At the DFT-r2SCAN level, the magnesium zinc aluminum nitride Mg3Zn3Al4N8 (#5) (-1.5% axial strain in the [010] direction) shows an electron effective mass m* of 0.25 m_e.
According to DFT (LDA), In4S3Te3 (#12) ((100) biaxial strain, ε = -2%) has a N(E) within ~0.2 eV of EF of 0.155 states/eV per atom.
At the HSE06@PBE level, rutile hafnium oxide shows a computed lowest direct bandgap of 5.818 eV. Experiment gives HfO2 (phase not stated) a smallest direct gap of 5.9 eV.
According to DFT-PBEsol, WGe2 (I4/mmm) (+1.5% uniaxial strain along [001], other dimensions held) has a computed VBM–CBM gap of 0.00 eV.
According to PET-OMat-S (machine-learned potential), hexagonal rubidium magnesium fluoride ((0001) biaxial strain, ε = -1.2%) has a cell volume per atom of 14.4 Å^3/atom.
At the DFT-r2SCAN level, As3B2Ga (#44) shows a cell volume per atom of 16.4 Å^3/atom.
According to MACE-MPA-0 (machine-learned potential), the platinum silicide Pt2Si3 (#194) ((0001) biaxial strain, ε = -0.75%) (remark: without LO-TO splitting) has a maximum zone-center phonon frequency (no LO-TO splitting) of 333 cm^-1.
According to DFT-PBE, perovskite-type rubidium niobate (#38) has a cell volume per atom of 14.6 Å^3/atom. Experiment gives RbNbO3 (Amm2) a volume of 13.63 Å³/atom (300 K, diffraction).